Calculated properties

Task: estimate the r²SCAN+rVV10 result for Ca2MgAs2 (Cmc21).
Answer: net magnetic moment μ 0.00 μ_B/atom

Task: estimate the HSE (33% exact exchange) defect energies in mass action result for GaP doped to 10^19.45 cm⁻³ with zinc, grown at 950 °C in 10^0 bar of hydrogen with the anion chemical potential a fraction 0.5 of the way from the anion-poor to the anion-rich limit, and subsequently annealed at 550 °C.
Answer: log₁₀ of the valence-band hole concentration in cm⁻³ 19.33 and dopant supersaturation -0.00966 eV

Task: estimate the r2SCAN result for CaLaSi (P63/mmc).
Answer: E_f -0.49 eV atom⁻¹

Task: estimate the PBE result for RbPd2P2 (I4/mmm).
Answer: density 5.10 g/cm³, atomisation energy per atom 3.49 eV atom⁻¹ and total density of states (TDOS) at E_F 0.46 per eV per atom

Q: What does PBE give for U3Si (triuranium silicide) (Pm-3m)?
A: The E_f is -0.23 eV atom⁻¹.
In experiments on U3Si (I4/mcm), the formation enthalpy is -100 kJ/mol (fluorine bomb calorimetry).

Q: What does PBEsol give for CaLu2O4 (Fd-3m)?
A: The net magnetic moment μ is 0.00 μ_B/atom.

Task: estimate the r²SCAN+rVV10 result for Cd2P3Cl (C2/c).
Answer: atomic volume 22.2 A^3/atom
Experiment gives Cd2P3Cl (Cc) a volume of 22.13 Å³/atom (diffraction).

Q: What does r²SCAN+rVV10 give for LaAuSb (P63/mmc)?
A: The density is 9.51 g/cm³, the energy above the convex hull of competing phases is -3 meV atom⁻¹, the atomisation energy per atom is 4.72 eV atom⁻¹ and the total density of states (TDOS) at E_F is 0.04 per eV per atom.

Task: estimate the PBE result for rock-salt lanthanum monoarsenide (Fm-3m).
Answer: density 5.98 g/cm³, energy above the convex hull of competing phases -318 meV atom⁻¹, atomisation energy per atom 5.17 eV atom⁻¹ and total density of states (TDOS) at E_F 0.06 per eV per atom
As measured, it has a cohesive energy of 1039 kJ/mol, or 5.384 eV per atom (heats of formation).

Task: estimate the r2SCAN result for K2Ag2Ca3Br10 (C2/m).
Answer: calculated E_g (direct) 3.54 eV

Task: estimate the HSE06 defect energies in mass action result for Al-doped 4H-SiC (10^18.7 cm⁻³) grown at 1700 °C with an anion share of 1.
Answer: log₁₀ of the valence-band hole concentration in cm⁻³ 17.57, log₁₀ of the charge carried by compensating defects in e per cm³ 13.55 and dopant supersaturation -0.694 eV

Task: estimate the r²SCAN+rVV10 result for LuAuSi (P-6m2).
Answer: E_f -0.84 eV atom⁻¹

Task: estimate the r²SCAN+rVV10 result for NbOI2 (niobium oxydiiodide) (C2).
Answer: density 5.55 g/cm³, energy above the convex hull of competing phases -34 meV atom⁻¹ and atomisation energy per atom 4.60 eV atom⁻¹

Task: estimate the r2SCAN result for MnNi3Ga3Si2 (Cm).
Answer: atomic volume 12.7 A^3/atom

Q: What does PBEsol give for TiRe4RuN2 (P-6m2)?
A: The E_f is -0.53 eV atom⁻¹.

Task: estimate the r²SCAN+rVV10 result for LiTi2S4 (P3m1).
Answer: density 3.16 g/cm³, energy above the convex hull of competing phases 25 meV atom⁻¹, atomisation energy per atom 4.98 eV atom⁻¹ and total density of states (TDOS) at E_F 0.48 per eV per atom

Q: What does PBE give for the (101) surface of KNi2S2 (I4/mmm)?
A: The surface energy σ is 0.33 J/m².

Task: estimate the RPBE result for ZrTiGe (001) (I4/mmm).
Answer: RPBE activation energy for NH3 dissociation from the gas phase 0.34 eV, ΔE‡(NH3* dissociation, RPBE) 0.97 eV, E_TS for NH3 dissociation in RPBE 0.34 eV, RPBE molecular adsorption energy of NH3 -0.63 eV and E_ads(dissociated NH3, adjacent fragments, RPBE) -1.05 eV

Q: What does r²SCAN+rVV10 give for LiY2Ru (001) (Amm2)?
A: The surface energy σ is 1.07 J/m².

Task: estimate the r²SCAN result for BAs doped to 10^19.6 cm⁻³ with beryllium, grown at 900 °C in 10^−1 bar of hydrogen with the anion chemical potential a fraction 0.5 of the way from the anion-poor to the anion-rich limit, and subsequently annealed at 700 °C (remark: in holes, at the solubility limit).
Answer: log₁₀(doping limit/cm⁻³) 19.52

Q: What does r2SCAN give for YTi6Rh3 (Pmma)?
A: The density is 6.64 g/cm³, the energy above the convex hull of competing phases is 26 meV atom⁻¹, the atomisation energy per atom is 5.43 eV atom⁻¹ and the total density of states (TDOS) at E_F is 0.73 per eV per atom.

Task: estimate the HSE (33% exact exchange) with charged-cell correction result for ZnO doped to 10^18.3 cm⁻³ with lithium and grown at 1300 °C with the anion chemical potential a fraction 1 of the way from the anion-poor to the anion-rich limit.
Answer: acceptor level E_A 0.499 eV

Task: estimate the HSE06 result for CsAcBe4N4 (P4/nbm).
Answer: calculated E_g (direct) 2.40 eV

Task: estimate the r2SCAN result for double perovskite Cs2AgInF6 (Fm-3m).
Answer: atomic volume 18.6 A^3/atom